Simulation summary

With PBEsol, we obtain for ordered Sr2Hg0.5Cd0.5Ge (space group No. 166) a volume of 28.8 Å³/atom.
With revPBE, we obtain for LiNbNCl (space group No. 187) a computed band gap of 0.00 eV.
With EAM (force field), we obtain for FePtNi2 intermetallic (space group No. 10) a lowest optical phonon at the zone centre (negative if imaginary) of 91.91 cm⁻¹.
Calculations on TiCo (space group Pm-3m) (+1.5% biaxial strain in the (001) plane) with vdW-DF-cx (remark: doubtful) yield an energy relative to the unstrained cell of 2.421 meV/atom and a mean in-plane stress, positive in tension of 2.057 GPa.
Calculations on MgZn2O3 (magnesium zinc oxide) (space group No. 8) (-0.75% (001) biaxial strain) with LDA yield a longest distance from Mg to its first shell of neighbours of 1.950 Å and a strain normal to the (001) plane of 0.880 %.
With PBEsol, we obtain for B2 MgAg a density of states within about 0.2 eV of the Fermi level of 0.276 states/eV per atom and a mean Fermi velocity of 12.68 10⁵ m/s.
With PBE, we obtain for Pb2BiTaO6 (lead bismuth tantalum oxide) (space group No. 38) an energy of formation of -1.71 eV/atom.
With PBE, we obtain for gamma-LiAlO2 a volume of 10.9 Å³/atom. As measured, LiAlO2 (P41212) has a volume of 10.43 Å³/atom (345 K, diffraction).
With PET-OMat-S (machine-learned potential), we obtain for Ge-IV (biaxially strained by +3% in the (110) plane, cell otherwise fixed) an energy relative to the unstrained cell of 14.72 meV/atom and a mean in-plane stress, positive in tension of 3.458 GPa.
Calculations on GeSnO3 (space group No. 221) with PBEsol (remark: without LO-TO splitting) yield a top optical phonon of 759 cm-1.
Calculations on Ba2ZrSnO6 (barium zirconium tin oxide) (space group No. 123) with HSE06@PBE yield a computed band gap of 3.61 eV. Experimentally, BaZr0.5Sn0.5O3 (alloy, Pm-3m) has a band gap of 4.2 eV (UV-vis diffuse reflectance at room temperature).
With PBE, we obtain for double perovskite MgPb2TeO6 (space group No. 225) (-0.5% (001) biaxial strain) (remark: without LO-TO splitting) a top optical phonon of 735 cm-1. When unstrained MgPb2TeO6 (Fm-3m) is measured, the highest zone-centre phonon is 761 cm⁻¹ (powder, Raman).
Calculations on ordered Mg0.5Cd0.25Zn0.25O (space group No. 99) with HSE06@PBE yield a computed band gap of 2.06 eV.
With mBJ, we obtain for ordered Ge0.75Sn0.25O2 (space group No. 12) a computed band gap of 3.16 eV.
With r²SCAN, we obtain for ordered Ga0.5Al1.5O3 (space group No. 146) (+1.5% (0001) biaxial strain) an energy relative to the unstrained cell of 6.940 meV/atom and a mean in-plane stress, positive in tension of 8.275 GPa.
Calculations on ordered HfSn0.5Si0.5O4 (space group No. 119) with SevenNet-l3i5+D3(BJ) (machine-learned potential) yield a volume of 12.0 Å³/atom.